DFT results

## CsInSiO4 (R-3)
r2SCANh results
calculated smallest valence-to-conduction band separation at the same k-point: 4.40 eV
ρ: 4.10 g/cc
energy relative to competing phases: 145 meV/atom

## FeZrF7 (P2_1, no. 4)
r2SCAN+U+rVV10 results
calculated smallest valence-to-conduction band separation at the same k-point: 3.99 eV

## Be3Zn3P4 (P-43m, no. 215)
HSE06 results
calculated smallest valence-to-conduction band separation at the same k-point: 0.42 eV

## Sr3BiMnFeTa2O12 (Cc, no. 9)
HSE06 results
calculated smallest valence-to-conduction band separation at the same k-point: 2.16 eV

## In2O3 (P4_2/nmc, no. 137)
r²SCAN results
calculated smallest valence-to-conduction band separation at the same k-point: 1.38 eV
experimental value: In2O3 (bixbyite, Ia-3): band gap 2.9 eV

## BaTh3ON4 (R3m, no. 160)
HSE06 results
calculated smallest valence-to-conduction band separation at the same k-point: 2.02 eV

## CuZrO3 (Pnma, no. 62)
HSE06 results
calculated smallest valence-to-conduction band separation at the same k-point: 3.46 eV
bandgap calculated with spin–orbit coupling (SOC): 3.36 eV

## TlSbSeS (P2_1/m, no. 11)
vdW-DF-cx results
calculated smallest valence-to-conduction band separation at the same k-point: 0.46 eV

## RuWO4 (P-42_1m, no. 113)
r²SCAN results
calculated smallest valence-to-conduction band separation at the same k-point: 0.36 eV
bandgap calculated with spin–orbit coupling (SOC): 0.18 eV

## Hf2S5 (P21/m)
r2SCAN+rVV10 results
calculated smallest valence-to-conduction band separation at the same k-point: 1.45 eV

## ordered Ga0.75Al0.25N (P6_3mc, no. 186)
HSE06 results
calculated smallest valence-to-conduction band separation at the same k-point: 3.81 eV
ρ: 5.45 g/cc
energy relative to competing phases: 2 meV/atom
experimental value: Ga0.75Al0.25N (alloy, P63mc): band gap 3.95 eV (film, 106 nm, 300 K, spectroscopic ellipsometry)

## K3LiSiO4 (P2_1/c, no. 14)
HSE06 results
calculated smallest valence-to-conduction band separation at the same k-point: 5.53 eV

## B3P3N8 (P-1, no. 2), no spin
HSE06 results
calculated smallest valence-to-conduction band separation at the same k-point: 5.48 eV
ρ: 3.45 g/cc

## Y2CdS4 (I-4m2, no. 119)
r²SCAN results
calculated smallest valence-to-conduction band separation at the same k-point: 1.40 eV

## Dy2MgS4 (Pbam, no. 55)
HSE06 results
remark: 4f levels left out
calculated smallest valence-to-conduction band separation at the same k-point: 1.95 eV

## V3O4 (I4_1md, no. 109)
HSE06 results
calculated smallest valence-to-conduction band separation at the same k-point: 1.71 eV
ρ: 5.13 g/cc
energy relative to competing phases: 68 meV/atom

## monoclinic Pb3(PO4)2
r2SCANh results
calculated smallest valence-to-conduction band separation at the same k-point: 5.01 eV
ρ: 7.26 g/cc
energy relative to competing phases: -14 meV/atom
experimental value: density 7.38 g/cm³ (low-temperature monoclinic, single crystal, directly measured density)

## MgScSbO5 (P2_1/c, no. 14)
r2SCAN+rVV10 results
calculated smallest valence-to-conduction band separation at the same k-point: 4.05 eV

## Cs4Sb2IBr2Cl9 (P4/mmm, no. 123)
HSEsol results
calculated smallest valence-to-conduction band separation at the same k-point: 0.54 eV
ρ: 3.80 g/cc

## LiV2O4 (Imma, no. 74)
r2SCAN+U results
calculated smallest valence-to-conduction band separation at the same k-point: 0.21 eV

## Zn2AsI (I-42d, no. 122)
HSE06 results
calculated smallest valence-to-conduction band separation at the same k-point: 2.14 eV
ρ: 4.93 g/cc
energy relative to competing phases: -3 meV/atom

## BaIn2BiSb (P2/m, no. 10)
r2SCAN+rVV10 results
calculated smallest valence-to-conduction band separation at the same k-point: 0.46 eV

## VSbF8 (P2_1, no. 4)
r2SCAN+rVV10 results
calculated smallest valence-to-conduction band separation at the same k-point: 1.59 eV

## AlHfBO5 (P2_12_12_1, no. 19)
r²SCAN results
calculated smallest valence-to-conduction band separation at the same k-point: 5.07 eV

## CaMgMo2N4 (P-3m1, no. 164)
HSE06 results
calculated smallest valence-to-conduction band separation at the same k-point: 1.94 eV

## Ac2Co3O9 (I23, no. 197)
HSE06 results
calculated smallest valence-to-conduction band separation at the same k-point: 2.01 eV

## Tl2NpO6 (Pbcn, no. 60)
r²SCAN results
calculated smallest valence-to-conduction band separation at the same k-point: 1.29 eV

## Ca2ReO4 (Pbca, no. 61)
HSE06 results
calculated smallest valence-to-conduction band separation at the same k-point: 2.82 eV
ρ: 6.07 g/cc
energy relative to competing phases: 57 meV/atom

## In2TeS4 (I4/m, no. 87)
HSE06 results
calculated smallest valence-to-conduction band separation at the same k-point: 2.71 eV

## ScBO3 (P21)
HSE06 results
calculated smallest valence-to-conduction band separation at the same k-point: 6.08 eV

## AlPO4 (I-4, no. 82)
HSE06 results
calculated smallest valence-to-conduction band separation at the same k-point: 7.64 eV

## AgZn3ScSe5 (R3m, no. 160)
r2SCAN+rVV10 results
calculated smallest valence-to-conduction band separation at the same k-point: 1.55 eV